DFT results

In2O3 (Pbcn), +1.2% shear strain between [001] and [010] by TPSS -> effective mass of electrons 0.14 mₑ; vs measured: unstrained In2O3 (cubic, Ia-3): electron mass 0.3 m_e
NaIn2I3 (Immm) by LDA -> effective mass of electrons 0.32 mₑ
C28H32CdO9 (C2) by rVV10 -> effective mass of electrons 2.39 mₑ
C20H17N3O3 (P1), at 1.5 GPa by rVV10 (remark: doubtful) -> effective mass of electrons 4.23 mₑ
BGa₃InP₅ (R3m, No. 160) by BEEF-vdW (remark: doubtful: the gap is so narrow that the bands may be inverted) -> effective mass of electrons 0.18 mₑ
OSn (Cmce, No. 64), P = 4 GPa by HSE06+D3 -> effective mass of electrons 0.25 mₑ
C5H8Te3 (C2/c), at 4 GPa by r2SCAN+D3(BJ) -> effective mass of electrons 0.45 mₑ
AuBa₂FO₂ (R3̄m, No. 166) by PBEsol -> effective mass of electrons 0.73 mₑ
O₄TiV (C2/m, No. 12) by r2SCAN (remark: doubtful) -> effective mass of electrons 3.98 mₑ
AlInO₃ (R3c, No. 161), biaxial ε∥ = -1%, (0001) plane by SCAN+rVV10 -> effective mass of electrons 0.32 mₑ
Mg4SSe2Te (Aem2) by r2SCAN -> effective mass of electrons 0.26 mₑ
AgAlTe₄Ti (I4̄, No. 82) by PBEsol -> effective mass of electrons 0.65 mₑ
C₁₁H₂₄Cl₆Ga₂Te₂ (P1̄, No. 2) by MVS -> effective mass of electrons 2.94 mₑ
O₅Sc₂Sr₃Te (P4/mmm, No. 123) by SCAN -> effective mass of electrons 0.47 mₑ
InO₃Sc (Pmn2₁, No. 31) by r2SCAN -> effective mass of electrons 0.37 mₑ
BiO₄Y (I4₁/amd, No. 141), with the lattice vectors of YVO₄ by r2SCAN -> effective mass of electrons 0.28 mₑ
CH7F5N6O2S (P-1), at 2 GPa by LDA (remark: doubtful) -> effective mass of electrons 7.62 mₑ
AlB₃N₄ (Amm2, No. 38) by LDA (remark: doubtful) -> effective mass of electrons 0.64 mₑ
As₄Ga₂Sr₃ (C2/c, No. 15), biaxial ε∥ = +1.6%, (100) plane by r2SCAN -> effective mass of electrons 0.35 mₑ
ordered Hg₀.₅Mg₀.₅Te (P3m1, No. 156) by LDA -> effective mass of electrons 0.04 mₑ
bismuthinite (Bi₂S₃), [001] axis strained uniaxially by -2% by rev-vdW-DF2 -> effective mass of electrons 0.54 mₑ; vs measured: Bi2S3 (Pnma): electron mass 0.76 m_e (polycrystal, 3.4e+19 carriers per cm³, 295 K)
ordered Mo₀.₂₅W₀.₇₅S₂ (Imm2, No. 44) by r2SCAN+D3(BJ) (remark: doubtful) -> effective mass of electrons 0.57 mₑ
AgAuCl₆Cs₂ (I4/mmm, No. 139), [001] axis strained uniaxially by +0.8% by optB88-vdW -> effective mass of electrons 0.30 mₑ
X2 phase O₅SiY₂, biaxial ε∥ = +1%, (001) plane by r2SCAN -> effective mass of electrons 0.58 mₑ
CuGe₂O₅ (P1̄, No. 2), with the lattice vectors of CdGe₂O₅ by r2SCAN -> effective mass of electrons 1.39 mₑ
C20H19NO4 (P-1), -1.2% biaxial strain in the (010) plane by LDA (remark: doubtful) -> effective mass of electrons 7.08 mₑ
Ba₂O₉SrTi₃ (Cm, No. 8), sheared by +3% between the [001] and [100] axes by PBEsol -> effective mass of electrons 0.80 mₑ
HfSiO4 (Cmmm), -1.2% biaxial strain in the (010) plane by LDA -> effective mass of electrons 0.57 mₑ
C₄H₅BrClN₃ (P1̄, No. 2) by r2SCAN+D3(BJ) (remark: doubtful) -> effective mass of electrons 3.90 mₑ
N₂OScTa (P4mm, No. 99) by BEEF-vdW -> effective mass of electrons 0.37 mₑ
Na₂S₄SiZn (I4̄, No. 82), P = 2 GPa by rev-vdW-DF2+U -> effective mass of electrons 0.29 mₑ
ordered Mg₀.₂Cd₀.₄Zn₀.₄O (Cm, No. 8) by LDA -> effective mass of electrons 0.10 mₑ